Simulation summary

formula, space group, system, functional, basal-plane ρ_e-ph at 300 K [micro-ohm cm], phonon contribution to the c-axis resistivity at 300 K [micro-ohm cm], electron-phonon coupling parameter, electronic MFP λ_e (T = 300 K) [nm], measured
NiAs-type CuSn, -, -2.4% biaxial strain in the (0001) plane, PBEsol, 4.745, 6.148, 0.300, 18.09, -
AuHf2, No. 139, -, PBEsol, 26.87, 27.03, 0.321, 8.571, -
rutile iridium dioxide, -, -, r2SCAN, 7.439, 12.46, 0.168, 15.39, "resistivity = 28 μΩ cm (rutile, single crystal, in the basal plane, 300 K, resistivity), resistivity = 49 μΩ cm (rutile, single crystal, along c, 300 K, resistivity)"
palladium (Pd), -, +0.75% biaxial strain in the (001) plane, PBEsol, 8.274, 8.514, 0.348, 7.441, unstrained Pd (Fm-3m): resistivity = 10.7 μΩ cm (293 K)